Within OFR2, Ta2Os (space group P-3m1) is found to have a cell volume per atom of 16.3 Å³/atom.
SnAg<sub>3</sub> (space group Imm2) was studied in GGA-PBEsol, where its cell volume per atom equals 18.1 Å³/atom. Experiment gives SnAg3 (Pmmn) a volume of 18.49 Å³/atom (diffraction).
Within MACE-MPA-0+D3(BJ) (machine-learned potential), RuSn<sub>2</sub>ZrBa<sub>4</sub>O<sub>12</sub> (space group R-3m) is found to have a cell volume per atom of 15.1 Å³/atom.
Within PET-OMat-S+D3(BJ) (machine-learned potential), n-decane (C<sub>10</sub>H<sub>22</sub>) (external pressure of 2 GPa) is found to have a cell volume per atom of 6.5 Å³/atom. Measurements on C10H22 (P-1) at ambient pressure find a volume of 7.93 Å³/atom (150 K, diffraction).
Within r²SCAN, Al<sub>2</sub>Zn<sub>5</sub>Ca<sub>2</sub> (space group P4/mmm) is found to have a cell volume per atom of 19.6 Å³/atom.
Within TM, PtTlSbO<sub>6</sub> (space group P312) is found to have a cell volume per atom of 12.6 Å³/atom.
In<sub>2</sub>Sr<sub>2</sub>S<sub>5</sub> (space group Ima2) was studied in GGA-PBEsol, where its cell volume per atom equals 25.6 Å³/atom.
Within r²SCAN, Mo<sub>2</sub>S<sub>3</sub> (molybdenum(III) sulfide) (space group P2<sub>1</sub>/m) (+1.5% biaxial strain parallel to (001)) is found to have a cell volume per atom of 17.0 Å³/atom. As measured, unstrained Mo2S3 (P21/m) has a volume of 16.48 Å³/atom (diffraction).